Calculated properties

compound  symmetry  system  method  remark  result  expt.
RuFe  Cmmm  -  r2SCAN meta-GGA  -  density of states within about 0.2 eV of the Fermi level 0.789 states/eV per atom; mean Fermi velocity 4.473 10⁵ m/s; spin polarisation near the Fermi level 18.30 %; largest spin moment on one atom 3.061 μB  -
Eu2NbC2  P42/mnm  -  PBE+U  -  lattice constant a 6.060 Å; lattice constant c 10.77 Å  -
CuVSSe  Pmm2  -  DFT (PBEsol)  -  density of states within about 0.2 eV of the Fermi level 0.414 states/eV per atom; mean Fermi velocity 2.537 10⁵ m/s; spin polarisation near the Fermi level 99.64 %; largest spin moment on one atom 1.888 μB  -
Cu2ZnGeSe4  I-4  -3% uniaxial strain along [110]  r2SCAN meta-GGA  -  computed smallest direct gap 0.276 eV  unstrained Cu2ZnGeSe4 (I-4): band gap 1.38 eV (powder, diffuse reflectance)
ordered Sn0.75Si0.25O2  C2/m  -  DFT (PBE)  -  hole mass (harmonic mean over directions) 1.539 m_e  -
B3Al2P5  R3m  -  PET-MAD-S 1.6 (machine-learned potential)  -  energy of formation -0.30 eV/atom  -
Ti7NiSi8  Cm  ε_biax = +0.8% in the (100) plane  DFT (PBEsol)  -  longest distance from Si to its first shell of neighbours 2.798 Å; strain normal to the (100) plane -0.610 %  -
TiAl (titanium aluminide)  P-6m2  under 12 GPa pressure  DFT (PBEsol)  -  lattice constant a 2.748 Å; lattice constant c 4.516 Å; density 4.208 g/cm³; mean distance to the nearest neighbour 2.748 Å; shortest distance from Ti to its first shell of neighbours 2.748 Å; longest distance from Ti to its first shell of neighbours 2.760 Å  TiAl (γ, P4/mmm) at ambient pressure: density 3.83 g/cm³
AgInFe2Te4  I-42m  ε_biax = -0.75% in the (001) plane  DFT (PBEsol)  doubtful: the cell may not be fully relaxed  net moment 0.00 μB/atom  -
wurtzite Si0.5Ge0.5  P63mc  -  r2SCAN meta-GGA  -  energy of formation 0.04 eV/atom  -
MgZn5O6  R3  +2% biaxial strain in the (0001) plane  DFT (PBEsol)  -  hole mass (harmonic mean over directions) 0.561 m_e; energy relative to the unstrained cell 5.704 meV/atom; mean in-plane stress, positive in tension 3.913 GPa  -
CdMg2SeTe2  P3m1  -  B3LYP  -  computed band gap 2.38 eV  -
VTaO2Se2  Cmmm  -  BLYP  doubtful: the average over energy may be far from the value at the Fermi level itself, and can even change the other way  density of states within about 0.4 eV of the Fermi level 0.518 states/eV per atom  -
AgInV2O6  Cmcm  -  PBE+U  -  energy of formation -1.92 eV/atom  -
ScRuNi2O6  R3  -  DFT (PBE)  not the ground state; doubtful  net moment 0.12 μB/atom  -
MnRuAs  P-62m  ε_biax = -1.5% in the (0001) plane  LAK  -  net moment 1.36 μB/atom  unstrained MnRuAs (Fe2P type, P-62m): saturation moment per atom 1.3 μB